As measured, AgAlTe2 (I-42d) has a volume of 29.31 Å³/atom (diffraction). We ran PET-OMAD-S (machine-learned potential) on AgAlTe2 [P3m1] and found that its mean atomic volume is 26 A^3/atom.
When ordered Cd0.25Mg0.75Te [Pmm2] is calculated with PBEsol+D3(BJ), the mean atomic volume is 32 A^3/atom.
We ran HSE06 on CoNi2RhAl4 [Pmmm] and found that its mean atomic volume is 12 A^3/atom.
When InGaS3 [Cmc2_1] is calculated with HSE06+D3(BJ), the mean atomic volume is 21 A^3/atom.
We ran PBEsol on CsGaH4 [F-43m] and found that its mean atomic volume is 19 A^3/atom.
When NaBrF2 [P6_3/mmc] (under 12 GPa) is calculated with PET-OMAD-S (machine-learned potential), the mean atomic volume is 14 A^3/atom.
In the lab, unstrained Li3N (P6/mmm) shows a volume of 11.36 Å³/atom (diffraction). When Li3N [Pm-3m] (+1.5% axial strain in the [001] direction) is calculated with PET-MAD-S 1.6+D3(BJ) (machine-learned potential), the mean atomic volume is 14 A^3/atom.
When CdZn4Se4Te [R3m] (at 1 GPa) is calculated with r2SCAN, the mean atomic volume is 25 A^3/atom.